Calculated properties

Q: What does HSEsol give for Ag8In8SbTe7S7I [P1]?
A: The theoretical band gap is 0.9 eV.

Q: What does r2SCAN give for the (111) Ti<sub>2</sub>La<sub>2</sub>O<sub>7</sub> pyrochlore surface (remark: may be polar)?
A: The surface energy per unit area is 1.1 J/m2.

Task: estimate the DD-r2SCANH with spin-orbit coupling result for alpha-LiGaO2 [R-3m].
Answer: energy by which the lowest direct gap exceeds the band gap with the DD-r2SCANH functional 0.21 eV

Q: What does r2SCAN+rVV10 give for Mg<sub>3</sub>Cs<sub>4</sub>F<sub>10</sub> [#139]?
A: The volume is 16 Å³/atom.
In experiments on Mg3Cs4F10 (Cmce), the volume is 17.97 Å³/atom (293 K, diffraction).